Br4 Hf1 I2 Zr2 (space group Cm, no. 8) by rev-vdW-DF2 => volume per atom 26.8 Å^3/atom
Ho1 Mo6 S8 (space group R-3, no. 148) by r2SCAN+rVV10 => volume per atom 17.8 Å^3/atom [experiment: volume = 17.87 Å³/atom (diffraction)]
ordered NaBr0.2Cl0.8 (space group R-3m, no. 166) by r2SCAN => volume per atom 22.9 Å^3/atom
Cl2 Cs1 Ge1 La2 (space group P-3m1, no. 164) by r2SCAN+rVV10 => volume per atom 31.7 Å^3/atom
Ag2 Lu1 O4 Sc1 (space group R-3m, no. 166) by r2SCAN+rVV10 => volume per atom 14.5 Å^3/atom
anti-K2NiF4-type Ba4As2O by HSE06 => volume per atom 32.9 Å^3/atom
Al2 Au2 La1 (space group I4/mmm, no. 139) by PBEsol => volume per atom 20.6 Å^3/atom
Mg3 N5 Y3 (space group R3m, no. 160) by r2SCAN => volume per atom 13.7 Å^3/atom
Li1 Pd1 Sn2 (space group Fm-3m, no. 225) by r2SCAN => volume per atom 19.0 Å^3/atom
Br1 Cl1 Li2 O4 (space group Cm, no. 8) by r2SCAN+rVV10 => volume per atom 15.5 Å^3/atom
AuBI4 (space group P-42c) by r2SCAN+rVV10 => volume per atom 34.9 Å^3/atom
As2 Sn2 Te5 (space group P-3m1, no. 164) by r2SCAN+rVV10 => volume per atom 29.5 Å^3/atom
Au2 La1 (space group I4/mmm, no. 139) by r2SCAN => volume per atom 23.9 Å^3/atom
Sb1 Se2 Tl1 (space group Cm, no. 8) by r2SCAN+rVV10 => volume per atom 29.4 Å^3/atom [experiment: Sb1 Se2 Tl1 (Cmmm): volume = 28.21 Å³/atom (diffraction)]
KIO3 (space group P1) by r2SCAN => volume per atom 17.8 Å^3/atom [experiment: volume = 17.78 Å³/atom (diffraction)]
P2 Rh2 Sr1 (space group I4/mmm, no. 139) by r2SCAN => volume per atom 18.5 Å^3/atom
F3 Ge1 (space group P2_1/c, no. 14) by r2SCAN => volume per atom 14.8 Å^3/atom
TaI5 (space group Pnma) by rev-vdW-DF2 => volume per atom 38.3 Å^3/atom
metavanadic acid (space group C2, no. 5) by r2SCAN+rVV10 => volume per atom 10.2 Å^3/atom
Er1 Mg1 (space group Pm-3m, no. 221) by r2SCAN => volume per atom 26.6 Å^3/atom [experiment: volume = 26.54 Å³/atom (diffraction)]
As1 K1 Zn1 (space group P-6m2, no. 187) by r2SCAN => volume per atom 26.4 Å^3/atom [experiment: As1 K1 Zn1 (P63/mmc): volume = 26.43 Å³/atom (diffraction)]
Ba1 Pb1 Se2 (space group R-3m, no. 166) by r2SCAN+rVV10 => volume per atom 32.5 Å^3/atom
BiI2Cl (space group Imm2) by r2SCAN => volume per atom 41.7 Å^3/atom
Cu1 Ga1 Pd1 Pt1 (space group P4/nmm, no. 129) by r2SCAN => volume per atom 13.8 Å^3/atom